AM05 run on La2AgIn3 (P3m1) finished: density of states within about 0.2 eV of the Fermi energy = 0.334 states/eV per atom
HSE06 hybrid DFT run on orthorhombic intermetallic Pd₅Tl (Cmmm, #65) finished: lowest optical phonon frequency at Γ (imaginary shown as negative) = 96.93 cm^-1
DFT (PBEsol) run on monoclinic InGa₃As₃N (Pm, #6) finished: V/N = 20.6 Å³/atom
PET-OMAD-S (machine-learned potential) run on tetragonal scandium sodium telluride (ScNaTe₂) (P-42₁m, #113) (remark: without LO-TO splitting) finished: highest optical phonon frequency at Γ = 260 cm^-1
DFT-LDA run on hexagonal intermetallic ScAgGa (P-6m2, #187) finished: elastic Debye temperature θD = 353.1 K
r2SCAN meta-GGA run on hexagonal manganese germanide (Mn₂Ge) (P6₃/mmc, #194), +1% biaxial strain in the (0001) plane, other dimensions held (remark: without LO-TO splitting) finished: highest optical phonon frequency at Γ = 264 cm^-1
HISS run on tetragonal Ba₂SeH₂ (I4/mmm, #139) (remark: doubtful) finished: hole eff. mass (directional harmonic avg.) = 1.958 m0
LDA (VWN)+SOC run on 2H-niobium disulfide, +1.2% biaxial strain in the (0001) plane finished: density of states within about 0.2 eV of the Fermi energy = 0.955 states/eV per atom
WC run on cubic K₂SBr₆ (Fm-3m, #225) finished: V/N = 29.5 Å³/atom
DFT-LDA run on cubic intermetallic AuPdSn (F-43m, #216) finished: ΔHf = -0.13 eV/atom
WC run on cubic intermetallic Mn₂CoAl (F-43m, #216), +1.5% biaxial strain in the (110) plane finished: total magnetic moment per atom = 1.80 Bohr magnetons per atom; vs experimental value: unstrained Mn2CoAl (F-43m): saturation moment per atom 0.515 μB (polycrystal, 5 K, SQUID VSM magnetisation)
DD-PBE0 run on Cd2PbS2Te (I-4m2) finished: calculated Eg (direct) = 1.870 eV